Simulation summary

Compound; Symmetry; Case; Theory; Remark; Result; experiment
rock-salt caesium fluoride; -; (001) in-plane biaxial strain of +1.5%; HSE06@PBE; -; calculated minimum direct energy gap 7.663 eV; -
HgB₂C₈N₈; P3̄m1; -; HSE06+D3(BJ); -; calculated minimum direct energy gap 6.521 eV; -
Zn₅S₂SeTe₂; R3m; ε = +1.5% along [11̄00], all other strain components zero; DFT-HSE06; -; "calculated minimum direct energy gap 1.235 eV; E_strained − E_unstrained 1.605 meV per atom; longitudinal stress in uniaxial tension (+) or compression (−) 1.405 GPa"; -
calcium sulphate; Cmcm; -; DFT-HSE06; -; calculated minimum direct energy gap 7.577 eV; -
Sr₂PbSnO₆; P2₁/c; at p = 8 GPa; vdW-DF-C09; -; calculated minimum direct energy gap 1.618 eV; -
scandium mononitride; P6̄m2; -; DFT-HSE06; -; calculated minimum direct energy gap 0.962 eV; ScN (rock-salt, Fm-3m): smallest direct gap = 2.1 eV
Sb₂SSeTe; P2₁/m; -; HSE06+D3(BJ); -; calculated minimum direct energy gap 0.642 eV; -
Ba₃Ca₄O₇; Immm; -; r2SCAN+D4; -; calculated minimum direct energy gap 2.720 eV; -
B₅N₂P₂As; I4̄m2; -3% axial strain in the [001] direction; TASK; -; calculated minimum direct energy gap 0.372 eV; -
PbBiO₂F; P2₁/m; -1.5% axial strain in the [001] direction; DD-r2SCANH; -; calculated minimum direct energy gap 4.215 eV; -
AgZnAsO₄; I4̄; -; DFT-r2SCAN; -; calculated minimum direct energy gap 1.910 eV; -
hafnium germanate; I4₁/amd; -; DFT (LDA); -; calculated minimum direct energy gap 4.183 eV; -
B₄N₂AsP; Pm; at p = 4.5 GPa; DFT-HSE06; doubtful; calculated minimum direct energy gap 1.038 eV; -
Ga₅Al₃P₈; R3m; -; DFT (LDA); -; calculated minimum direct energy gap 1.609 eV; -
indium orthovanadate-III; -; +0.75% shear, axes [010] and [001]; DFT-HSE06; -; "calculated minimum direct energy gap 4.839 eV; E_strained − E_unstrained 0.120 meV per atom; shear stress 0.375 GPa"; -
Al₄SbAs₃; P2₁; -; DFT-HSE06; -; calculated minimum direct energy gap 0.668 eV; -
CsAcF₄; P4/mmm; +3% axial strain in the [001] direction; WC; -; calculated minimum direct energy gap 6.347 eV; -
Al2Si2S3O3; P1; -; HLE16; -; calculated minimum direct energy gap 3.546 eV; -
K₂AgOBr; P4/mmm; -; DFT (LDA); -; calculated minimum direct energy gap 2.385 eV; -
Li₂MgTiSe₄; P2/m; same cell size and shape as Li₂MgZrSe₄; r2SCAN+rVV10; -; calculated minimum direct energy gap 0.379 eV; -
MoW₃O₁₂; Pm; -; SCAN0; -; calculated minimum direct energy gap 3.551 eV; -
TaIrSn; F-43m; -; RS-DDH; -; calculated minimum direct energy gap 1.899 eV; smallest direct gap = 2.4 eV (powder, diffuse reflectance)
Mg2Zn4S2TeSe3; C2; -; MN12-SX; -; calculated minimum direct energy gap 2.462 eV; -
4H-carborundum; -; +1.6% axial strain in the [112̄0] direction; ωB97X; -; calculated minimum direct energy gap 9.540 eV; unstrained SiC (cubic, F-43m): smallest direct gap = 6.0 eV (300 K)